Calculated properties

We ran r2SCAN on Zn₂HfF₈ (C2/m) and found that its K0 is 74 GPa.
When V₄Au₂CN (P-3m1) is calculated with r2SCAN, the K0 is 193 GPa.
When GaCr₃S₆ (P3m1) is calculated with r2SCAN, the K0 is 76 GPa.
We ran r2SCAN on LaNiAgGa₂ (P4/nmm) and found that its K0 is 94 GPa.
When Ba2Mg7 (R-3m) is calculated with r2SCAN, the K0 is 26 GPa.
We ran r2SCAN on BaCaAu₂As₂ (P-3m1) and found that its K0 is 64 GPa.
We ran r2SCAN on Au₂PdAl (Fmmm) and found that its K0 is 151 GPa.
We ran r2SCAN on SrMgGa (C2/m) and found that its K0 is 32 GPa.
We ran r2SCAN on MnPt₂Zn (I4/mmm) and found that its K0 is 187 GPa.
When LaMgAg₂ (R-3m) is calculated with r2SCAN, the K0 is 56 GPa.
When MgRuIrO₆ (P-31c) is calculated with r2SCAN, the K0 is 221 GPa.
We ran r2SCAN on Nb₅Cr₄Fe (P4/mmm) and found that its K0 is 182 GPa.
We ran r2SCAN on VCrMn2 (P4/mmm) and found that its K0 is 97 GPa.
We ran r2SCAN on Cu3(PO4)2 (R3) and found that its K0 is 64 GPa.
We ran r²SCAN+rVV10 on C₁₂H₁₇NO₄S (P2₁) and found that its K0 is 12 GPa.
We ran r²SCAN+U on Fe3B7O14 (Cc) and found that its K0 is 144 GPa.
We ran r2SCAN on Sc₃Al₂ (P4₂/mnm) and found that its K0 is 77 GPa.
We ran r2SCAN on Sc₄AuIn₃ (P4/mmm) and found that its K0 is 77 GPa.
We ran r²SCAN+U on Be₃Fe₄Si₃O₁₂Se (P2) and found that its K0 is 127 GPa.
We ran r²SCAN+U on La₂CoTi₃O₁₀ (I-4m2) and found that its K0 is 153 GPa.
We ran r2SCAN on kieserite-type MgSeO₄·H₂O and found that its K0 is 51 GPa.
In the lab, CsMnF4 (P4/n) shows a bulk modulus of 25 GPa (powder, 295 K, energy-dispersive X-ray diffraction under pressure). When CsMnF4 (P4/n) is calculated with r²SCAN+U, the K0 is 42 GPa.
When Y₃Ni₂Rh₂Si₄ (Immm) is calculated with r2SCAN, the K0 is 138 GPa.
We ran r2SCAN on NiRu₃Ga₄ (Pmmm) and found that its K0 is 211 GPa.
We ran r2SCAN on YbAgGa₂ (Pnma) and found that its K0 is 76 GPa.
When Y4SiSbSe2 (P2/m) is calculated with r²SCAN+rVV10, the K0 is 73 GPa.
When MgAg₄Ga (P4/mmm) is calculated with r2SCAN, the K0 is 85 GPa.
When double perovskite Cs₂KTbCl₆ is calculated with r²SCAN+rVV10, the K0 is 21 GPa.
We ran r2SCAN on Pr₂Fe₂Si₂C (C2/m) and found that its K0 is 88 GPa.
We ran r²SCAN+rVV10 on Mn2PtTe6 (P-31m) and found that its K0 is 38 GPa.
We ran r²SCAN+rVV10 on In₃Se₄ (C2/m) and found that its K0 is 48 GPa.
We ran r²SCAN+rVV10 on ZnGaAlTeSe₃ (P1) and found that its K0 is 44 GPa.